DFT results

compound & space group & system & observed & functional & V/N [Å³/atom] \\
\hline
InGa4As3Sb2 & Imm2 & - & - & DFT (r2SCAN) & 26.3 \\
Sr2Pd4As3 & I-4m2 & +0.5% biaxial strain in the (001) plane & - & DFT (PBEsol) & 20.4 \\
wurtzite AlP & P6_3mc & -1.5% equibiaxial strain in (0001) & - & CHGNet 0.3.0 (machine-learned potential) & 20.7 \\
WRh2Co & Ama2 & - & - & PET-OMat-S (machine-learned potential) & 13.5 \\
TaVO4 & Pmc21 & - & - & DFT (r2SCAN) & 12.2 \\
ScNb2O6 & P2_1 & - & - & DFT (r2SCAN) & 11.9 \\
LaMo2SiGeC & P4mm & - & - & PET-OMat-S (machine-learned potential) & 16.8 \\
K3NiO2 & P42/mnm & - & K3NiO2 (P41212): volume = 21.34 Å³/atom (diffraction) & mBEEF & 21.9 \\
SrIrNi & Imma & - & - & hybrid DFT (HSE06) & 17.8 \\
InGaB2N4 & P3m1 & - & - & MACE-MPA-0 (machine-learned potential) & 9.4 \\
La2Sc4Bi2S & Cm & - & - & DFT (PBEsol) & 26.0 \\
MnFe3PdNi5 & Pmm2 & - & - & DFT (PBEsol) & 11.3 \\
La4SnSiGe4 & P4/m & - & - & DFT (PBEsol) & 24.4 \\
MgNi2O3 & C2/m & - & - & hybrid DFT (HSE06) & 9.2 \\
RbMgBiCl6 & P312 & 3 GPa & - & hybrid DFT (HSE06) & 28.0 \\
MgAu2SiS4 & I-42m & - & - & hybrid DFT (HSE06) & 21.3 \\
half-Heusler ErPdSb & - & - & - & MS-B86bl & 23.3 \\
TaWCo6 & I4mm & - & - & rSCAN & 11.5 \\
YPtAlGe & Cmcm & -4.5% equibiaxial strain in (001) & - & DFT (r2SCAN) & 18.5 \\
CoSe & Fm-3m & - & CoSe (P63/mmc): volume = 15.12 Å³/atom (diffraction) & MACE-MPA-0 (machine-learned potential) & 15.7 \\
K2Se5 & C2/m & - & - & r²SCAN+D3(BJ) & 27.9 \\
ZrNi2Si2 & I4/mmm & +2% equibiaxial strain in (100) & unstrained ZrNi2Si2 (I4/mmm): volume = 13.61 Å³/atom (diffraction) & hybrid DFT (HSE06) & 13.8 \\
GaSe & P63/mmc & - & GaSe (P-6m2): volume = 24.14 Å³/atom (diffraction) & DFT (r2SCAN) & 24.7 \\
LuPdAl & Pnma & uniaxially strained by -3% along [001] & - & HISS & 18.9 \\